Cs2PbCl2F4 (I4/mmm); hybrid DFT (HSE06); computed min. direct gap: 3.92 eV
Tl3InCl6 (C2/m); HSEsol; computed min. direct gap: 3.89 eV; mass per unit volume: 5.13 g/cm³; energy relative to the most stable decomposition products: 19 meV per atom
potassium copper telluride (KCu3Te2) (C2/m); hybrid DFT (HSE06); computed min. direct gap: 1.44 eV
C40 CrSi2 (P6222); hybrid DFT (HSE06); computed min. direct gap: 1.61 eV [experimental value: smallest direct gap 0.67 eV (optical absorption)]
rubidium silver zirconium telluride (RbAgZrTe3) (P2_1/m); hybrid DFT (HSE06); computed min. direct gap: 0.72 eV
thallium indium sulfide (R-3m); hybrid DFT (HSE06); computed min. direct gap: 1.86 eV [experimental value: TlInS2 (layered, C2/c): smallest direct gap 2.58 eV (10 K, absorption and reflection spectroscopy)]
BaSi2As2 (P4_2mc); hybrid DFT (HSE06); computed min. direct gap: 0.91 eV
rubidium thallium tantalum oxide (RbTlTa2O6) (Fm-3m); HSEsol; computed min. direct gap: 1.71 eV; mass per unit volume: 9.67 g/cm³; energy relative to the most stable decomposition products: 63 meV per atom
bismuth tin selenide (Bi2SnSe4) (R-3m); hybrid DFT (HSE06); computed min. direct gap: 0.74 eV
CuAlSi2N4 (I-4); r2SCANh; computed min. direct gap: 3.94 eV; mass per unit volume: 4.31 g/cm³; energy relative to the most stable decomposition products: 77 meV per atom
AgAl3S5 (P1); hybrid DFT (HSE06); computed min. direct gap: 3.94 eV
cesium copper manganese sulfide (CsCuMnS2) (I-4m2); DFT (PBE); computed min. direct gap: 1.69 eV